Calculated properties

MnFeGe [Pmmn], +1.6% biaxial strain in the (001) plane / DFT-LDA / atomic volume 12.3 Å^3/atom
zinc-blende BeS [F-43m] / GGA-PBEsol / atomic volume 14.2 Å^3/atom
As2Se3S [Cm] / rVV10 / atomic volume 25.2 Å^3/atom
RhCo7 [Fm-3m], +3% biaxial strain in the (001) plane / PET-OMat-S (machine-learned potential) / atomic volume 11.6 Å^3/atom
N [P63/mmc], -2% equibiaxial strain in (0001) / HSE06+D3 (remark: doubtful: two programs disagree under rev-vdW-DF2) / atomic volume 21.0 Å^3/atom
Sc6N [P-31m] / MACE-MPA-0 (machine-learned potential) / atomic volume 21.1 Å^3/atom
PdTi [Pm-3m], at p = 16 GPa / r²SCAN / atomic volume 14.5 Å^3/atom; vs experiment: PdTi (Pm-3m) at ambient pressure: volume = 16.08 Å³/atom (diffraction)
Ag6Cu [C2/m] / GFN1-xTB (tight binding) / atomic volume 18.3 Å^3/atom
purple plague (AuAl2), +1% equibiaxial strain in (111) / BEEF-vdW / atomic volume 18.9 Å^3/atom; vs experiment: unstrained AuAl2 (Fm-3m): volume = 18.00 Å³/atom (diffraction)
In3GaAs3Sb [Cm] / r²SCAN / atomic volume 28.7 Å^3/atom
La2AsBi [P4/mmm] / HSE03 / atomic volume 32.9 Å^3/atom
MgSnS2 [Pmmm] / GGA-PBEsol / atomic volume 20.8 Å^3/atom
Hf4Co3Au [Pm] / BEEF-vdW / atomic volume 17.1 Å^3/atom
CaTiBr5 [C2/c] / GGA-PBEsol / atomic volume 30.1 Å^3/atom
BaBi2 [P21/m] / HSE / atomic volume 37.9 Å^3/atom
Pd7Si [Fm-3m] / PET-OMat-S (machine-learned potential) / atomic volume 14.9 Å^3/atom
In2Al2BP5 [Cm] / PET-MAD-S 1.6 (machine-learned potential) / atomic volume 20.3 Å^3/atom
CTe2 [Pnma] / DFT-LDA / atomic volume 30.8 Å^3/atom
CaPb2Te3 [Immm], uniaxial strain ∥ [010]: +1% / PET-OMat-S (machine-learned potential) / atomic volume 35.0 Å^3/atom
MnPt2Al [Cmmm], +1% biaxial strain in the (010) plane / rVV10 (remark: not the ground state) / atomic volume 15.2 Å^3/atom
Bi8SeS5Te6 [Pm] / PET-OMat-S+D3(BJ) (machine-learned potential) / atomic volume 29.5 Å^3/atom
MgSn4S2Te3 [I4/mmm] / PET-OMat-S (machine-learned potential) / atomic volume 28.5 Å^3/atom
Ta4Rh [I4/m], +1.5% biaxial strain in the (001) plane / GGA-PBEsol / atomic volume 17.1 Å^3/atom
Sr6TeS4Se [C2/m], at p = 1 GPa / HSE / atomic volume 29.1 Å^3/atom